Calculated properties

| Crystal | Space group | Case | Method | Remark | Top optical phonon [cm-1] | measured |
|---|---|---|---|---|---|---|
| Pb2SnSe2Te | P-3m1 | - | rev-vdW-DF2 | without LO-TO splitting | 137 | - |
| Mg2 P2 Sr1 | P-3m1, #164 | under uniaxial strain of +0.8% in the [0001] direction | DFT (r2SCAN) | without LO-TO splitting | 313 | - |
| Au1 Ba1 Pb3 | I4mm, #107 | - | PET-OMat-S (machine-learned potential) | doubtful: it relaxed to a cell whose proportions differ from the given one's by over 8%; without LO-TO splitting | 111 | - |
| Cu3N | Pm-3m | - | DFT (r2SCAN) | without LO-TO splitting | 668 | Cu3N (cubic anti-ReO3, Pm-3m): highest zone-centre phonon = 629.1 cm⁻¹ (film, FTIR reflectivity and transmissivity) |
| In1 Pt4 Y1 | F-43m, #216 | - | DFT-PBEsol | without LO-TO splitting | 247 | - |
| K1 Mg4 Sb3 | R-3m, #166 | +1% equibiaxial strain in (0001) | hybrid DFT (HSE06) | without LO-TO splitting | 308 | - |
| Br4 In3 K1 | Cmmm, #65 | - | DFT (r2SCAN) | without LO-TO splitting | 120 | - |
| V5Ge | Cmmm | at 15 GPa | DFT (r2SCAN) | without LO-TO splitting | 369 | - |
| Fe1 Ti5 | P4/mmm, #123 | - | DFT-PBEsol | without LO-TO splitting | 312 | - |
| Ga2 Mg1 Sc1 | P4/mmm, #123 | - | AM05 | without LO-TO splitting | 304 | - |
| Cu1 Ti4 | I4/m, #87 | - | hybrid DFT (HSE06) | without LO-TO splitting | 246 | - |
| cubic Hf3N4 | I-43d | +3% uniaxial strain along [110] | DFT (r2SCAN) | without LO-TO splitting | 702 | - |
| Ga3 La1 Zn1 | I4mm, #107 | - | PET-OMAD-S (machine-learned potential) | without LO-TO splitting | 237 | - |
| As1 Rb1 Te2 | R3m, #160 | - | PET-OMAD-S (machine-learned potential) | without LO-TO splitting | 173 | - |
| Au2 Bi1 Ca2 P1 | P3m1, #156 | under 4 GPa pressure | hybrid DFT (HSE06) | without LO-TO splitting | 236 | - |
| Ti2InN | R3m | on the lattice of Hf2InN | MACE-MPA-0 (machine-learned potential) | without LO-TO splitting | 456 | - |